Computed values

With DFT-HSE06, we obtain for KHBrI in Pm a calculated max. energy gap near EF of 4.759 eV and a calculated ε(lowest unoccupied) − ε(highest occupied) of 4.759 eV.

With rVV10, we obtain for Pb2SeTe in P2/m (remark: doubtful: the cells may differ in a second way, such as a distortion that only some of them made, so their differences needn't come from the stated change) a calculated max. energy gap near EF of 0.368 eV. In experiments on PbSe0.5Te0.5 (alloy, Fm-3m), the band gap is 0.3 eV (300 K, optical gap).